GaIrRuCr [No. 160] (-1% uniaxial strain parallel to [1-100]) was studied in PBEsol, where its net magnetic moment equals 0.00 μB/atom.
In2Ga2SnO8 [C2/m] was studied in r2SCAN, where its formation energy equals -1.85 eV/atom.
GeS [No. 51] was studied in mBEEF, where its reflectance at 589 nm equals 15.43 %, its refractive index at 589 nm equals 2.235, its extinction coefficient at 589 nm equals 0.327, its refractive index at 193 nm equals 2.230 and its extinction coefficient at 193 nm equals 2.332. As measured, GeS (Pnma) has a refractive index of 3.267 (at 589 nm).
Within r2SCAN, Bi2S2Te [No. 139] is found to have a formation energy of -0.18 eV/atom.
Within r²SCAN+D3(BJ), Mo2TaSe6 [No. 8] (-2.4% (001) biaxial strain) is found to have a density of states within about 0.2 eV of the Fermi level of 0.412 states/eV per atom, an energy relative to the unstrained cell of 17.37 meV/atom and a mean in-plane stress, positive in tension of -5.604 GPa.
Within mBEEF, Na2CsSbSe4 [No. 121] (+0.8% uniaxial strain parallel to [100]) is found to have a mean electron effective mass of 1.06 m_e.
Bi2NiCoIn2 [No. 160] was studied in BEEF-vdW, where its volume equals 22.6 Å³/atom.
Sn2PdNi2 [No. 156] was studied in PET-OMat-S (machine-learned potential), where its volume equals 16.8 Å³/atom.
Within optB88-vdW, V2CdCaO7 [No. 5] is found to have a calculated band gap of 3.02 eV.
CrB-type YSi was studied in r2SCAN, where its longest distance from Y to its first shell of neighbours equals 3.131 Å.
Within r2SCAN, Cu3Sn [P63/mmc] (-1.2% biaxial strain in the (11-20) plane) is found to have a reflectance at 589 nm of 60.04 %, a refractive index at 589 nm of 2.890, an extinction coefficient at 589 nm of 3.714, a refractive index at 193 nm of 1.273 and an extinction coefficient at 193 nm of 2.057.
Al2In2SbAs3 [No. 65] was studied in r2SCAN, where its density of states within about 0.2 eV of the Fermi level equals 0.435 states/eV per atom.
Co2Ni2AgAl5 [P2/m] was studied in r2SCAN, where its density of states within about 0.2 eV of the Fermi level equals 0.471 states/eV per atom.
TiV4C5 [No. 166] (external pressure of 6 GPa) was studied in r2SCAN, where its change in volume equals -1.851 %.
SrCuCrS3 [P21/m] (spins up-down-up-down) was studied in LDA, where its net magnetic moment equals 0.00 μB/atom.
Within PET-MAD-S 1.6 (machine-learned potential), CdNa2GeS4 [No. 31] is found to have a bulk modulus of 37 GPa.
Within r²SCAN+D3(BJ), AuS2Cl [C2221] (remark: doubtful: two programs disagree under rev-vdW-DF2) is found to have a hole mass (harmonic mean over directions) of 0.777 m_e.
AsSeO [No. 139] was studied in PBEsol, where its volume equals 16.2 Å³/atom.
TaNb2Ni2Al7 [Cm] (at 16 GPa) was studied in r2SCAN, where its longest distance from Ta to its first shell of neighbours equals 2.782 Å and its change in volume equals -8.710 %.
Within PBEsol, Mo8Ti [No. 139] is found to have a lowest optical phonon at the zone centre (negative if imaginary) of 149.3 cm⁻¹.
Within r2SCAN, VTi3C2P2 [No. 164] is found to have a volume of 12.2 Å³/atom.
Within PET-OMAD-S+D3(BJ) (machine-learned potential), C14H12N2O4 [No. 2] (-1.6% (001) biaxial strain) is found to have a volume of 8.9 Å³/atom. When unstrained C14H12N2O4 (P-1) is measured, the volume is 9.58 Å³/atom (150 K, diffraction).
Within LDA, Ni2Co3Ru [No. 38] (remark: doubtful: it includes the strain energy of another functional's geometry) is found to have a formation energy of 0.08 eV/atom.
Within r²SCAN+D3(BJ), TiSb2O6F2 [No. 164] (remark: doubtful) is found to have a mean electron effective mass of 0.46 m_e.
Within HSE06, Al2Ga2P3Sb [No. 8] is found to have a formation energy of -0.49 eV/atom.
CaPd3Si2 [P6/mmm] was studied in SevenNet-l3i5 (machine-learned potential), where its elastic constant C44 equals 47.97 GPa, its Poisson's ratio (Hill average) equals 0.332, its longitudinal speed of sound in a polycrystal equals 5.278 km/s, its transverse speed of sound in a polycrystal equals 2.647 km/s and its elastic Debye temperature equals 341.7 K.
Within PBEsol, AlGa3N2As2 [No. 6] is found to have a formation energy of -0.33 eV/atom.
Within rev-vdW-DF2, 4Hb-TaS2 [No. 194] (+3% uniaxial strain parallel to [1-100]) is found to have a volume of 19.3 Å³/atom. Measurements on unstrained TaS2 (Fmm2) find a volume of 35.06 Å³/atom (diffraction).
Within r²SCAN+D3(BJ), Ge3SSe3Te2 [No. 156] is found to have a density of 5.697 g/cm³, a mean distance to the nearest neighbour of 2.591 Å, a lattice constant a of 3.619 Å, a lattice constant c of 19.07 Å and a mean distance from the Ge site to its 6 nearest neighbours of 2.622 Å.
AuAg2K3As2 [No. 12] (+2.4% (001) biaxial strain) was studied in PBEsol (remark: doubtful), where its mean electron effective mass equals 0.29 m_e.
Within PBEsol, Sn3Fe3Mn2 [No. 47] is found to have a volume of 14.7 Å³/atom.
CS2 [No. 64] (external pressure of 0.5 GPa) was studied in r²SCAN+D3(BJ), where its shear modulus (Hill average) equals 3.51 GPa, its Young's modulus (Hill average) equals 9.41 GPa and its Poisson's ratio (Hill average) equals 0.341.